{"formula": "CsK₄H₅", "sg": "C2/m, #12", "xc": "DFT-LDA", "remark": "doubtful: it includes the strain energy of another functional's geometry", "formation energy [eV/atom]": -0.29}
{"formula": "Sc₂ZrNbGe₂", "sg": "P4̄m2, #115", "xc": "MACE-MPA-0 (machine-learned potential)", "formation energy [eV/atom]": -0.67}
{"formula": "CoCu5", "sg": "P4/mmm", "case": "+2.25% uniaxial strain along [001]", "xc": "HSE06 hybrid DFT", "density of states within about 0.2 eV of the Fermi level [states/eV per atom]": 0.316, "spin polarisation near the Fermi level [%]": -21.94, "largest spin moment on one atom [μB]": 2.307, "energy relative to the unstrained cell [meV/atom]": 2.402, "uniaxial stress, positive in tension [GPa]": 2.768}
{"formula": "WAs₂", "sg": "C2/m, #12", "xc": "CHGNet 0.3.0 (machine-learned potential)", "volume [Å³/atom]": 17.5}
{"formula": "Nb₆RuSn", "sg": "Pm3̄, #200", "xc": "optB88-vdW", "volume [Å³/atom]": 18.0}
{"formula": "Ti₄Pt₄Ge₃Si", "sg": "Pmm2, #25", "xc": "rev-vdW-DF2", "remark": "doubtful: it includes the strain energy of another functional's geometry", "formation energy [eV/atom]": -0.88}
{"formula": "Cd4SSe2Te", "sg": "P4mm", "xc": "DFT (PBEsol)", "bulk modulus [GPa]": 56}
{"formula": "ZrAu₂", "sg": "I4/mmm, #139", "xc": "HSE06 hybrid DFT", "density of states within about 0.2 eV of the Fermi level [states/eV per atom]": 0.335, "mean Fermi velocity [10⁵ m/s]": 2.525}
{"formula": "Ge₂Sn₃Si₂C", "sg": "Amm2, #38", "xc": "r2SCAN meta-GGA", "remark": "doubtful: the cell and its end members may not have kept one structure", "energy of mixing from Ge2Si5C and Ge2Sn5C in the Amm2 structure [meV/atom]": 147.2}
{"formula": "Ge₄Sn", "sg": "R3m, #160", "xc": "r2SCAN+SOC", "volume [Å³/atom]": 25.2}
{"formula": "HfIn2", "sg": "P4/mmm", "xc": "TM", "formation energy [eV/atom]": -0.13}
{"formula": "ScGaAl₂N₄", "sg": "Pmm2, #25", "case": "biaxially strained by -1% in the (001) plane", "xc": "r2SCAN meta-GGA", "lowest optical phonon at the zone centre (negative if imaginary) [cm⁻¹]": 150.6, "mean electronic relative permittivity": 5.163, "long-wavelength refractive index (mean over directions)": 2.272}
{"formula": "BaCaSn3O8", "sg": "Cm", "xc": "rigid-ion Morse (force field)", "lowest optical phonon at the zone centre (negative if imaginary) [cm⁻¹]": 94.87}
{"formula": "Ca₂Ag₃La", "sg": "P4/mmm, #123", "xc": "WC", "density of states within about 0.2 eV of the Fermi level [states/eV per atom]": 0.846}
{"formula": "Ti₃Ir₂Ga₃", "sg": "P6̄2m, #189", "xc": "HSE06 hybrid DFT", "density of states within about 0.4 eV of the Fermi level [states/eV per atom]": 0.243}
{"formula": "Kr", "sg": "Pm3̄n, #223", "xc": "r2SCAN+D3(BJ)", "volume [Å³/atom]": 49.4}
{"formula": "Pb₂Sn₂SeSTe₂", "sg": "P2/m, #10", "xc": "GAM", "formation energy [eV/atom]": -0.28}
{"formula": "Nb₄VGe", "sg": "Amm2, #38", "xc": "DFT (PBEsol)", "volume [Å³/atom]": 16.3}
{"formula": "Hf₃N₄", "sg": "Fd3̄m, #227", "xc": "r2SCAN meta-GGA", "volume [Å³/atom]": 13.1, "experiment": "Hf3N4 (I-43d): volume 10.75 Å³/atom (diffraction)"}
{"formula": "MgTiCuPt", "sg": "F4̄3m, #216", "xc": "r2SCAN meta-GGA", "density of states within about 0.2 eV of the Fermi level [states/eV per atom]": 0.737, "mean Fermi velocity [10⁵ m/s]": 3.433, "Drude plasma energy (mean over directions) [eV]": 4.097, "resistivity times mean free path, ρλ (mean over directions) [10⁻¹⁶ Ω m²]": 10.77}
{"formula": "Y₂C₃N₆", "sg": "C2/m, #12", "case": "biaxially strained by +1.2% in the (001) plane", "xc": "DFT (PBEsol)", "energy relative to the unstrained cell [meV/atom]": 1.841, "mean in-plane stress, positive in tension [GPa]": 1.930}
{"formula": "V2ZrS5Te", "sg": "P3m1", "case": "on the lattice of V2MoS5Te", "xc": "HSE06+D3(BJ)", "calculated band gap [eV]": 0.00}
{"formula": "CrAg₈", "sg": "I4/mmm, #139", "xc": "SevenNet-l3i5 (machine-learned potential)", "remark": "without LO-TO splitting", "highest zone-center phonon [cm-1]": 148}
{"formula": "Ba₃W₂N₆", "sg": "I4/mmm, #139", "xc": "DFT (PBEsol)", "elastic constant C33 [GPa]": 145.3, "elastic constant C44 [GPa]": 35.73, "Poisson's ratio (Hill average)": 0.287, "longitudinal speed of sound in a polycrystal [km/s]": 4.922, "transverse speed of sound in a polycrystal [km/s]": 2.692, "elastic Debye temperature [K]": 352.8}